Within GGA-PBEsol, tetragonal intermetallic AlCu in P4/mmm, No. 123 is found to have an average volume per atom of 13.0 Å³ per atom. When AlCu (C2/m) is measured, the volume is 14.03 Å³/atom (diffraction).
marcasite-type RuTe2 in Pnnm (+1.2% uniaxial strain along [100]) was studied in PET-MAD-S 1.6 (machine-learned potential), where its average volume per atom equals 23.2 Å³ per atom. Measurements on unstrained RuTe2 (Pnnm) find a volume of 22.66 Å³/atom (diffraction).
Within GGA-PBE, In3Ga3N4As2 in P3m1 (+1% biaxial strain in the (10-10) plane) is found to have an average volume per atom of 17.9 Å³ per atom.
hexagonal ordered W0.5Mo0.5Te2 in P-6m2, No. 187 (P = 4 GPa) was studied in rev-vdW-DF2, where its average volume per atom equals 23.5 Å³ per atom.
rhombohedral ordered Mg0.5Zn0.5O in R3m, No. 160 (-1.6% (0001) biaxial strain) was studied in rigid-ion Morse (force field), where its average volume per atom equals 11.7 Å³ per atom.
Within MACE-MPA-0 (machine-learned potential), monoclinic Cr5Te8 (chromium telluride) in C2/m, No. 12 (-1% (001) biaxial strain) (remark: doubtful: it relaxed to a cell whose proportions differ from the given one's by over 8%) is found to have an average volume per atom of 25.5 Å³ per atom.
orthorhombic VSi (vanadium silicide) in Amm2, No. 38 (under uniaxial strain of +1% in the [001] direction) was studied in GGA-PBEsol, where its average volume per atom equals 12.8 Å³ per atom.
Within PBE+D3, SnGeSi2O8 in P3 is found to have an average volume per atom of 17.8 Å³ per atom.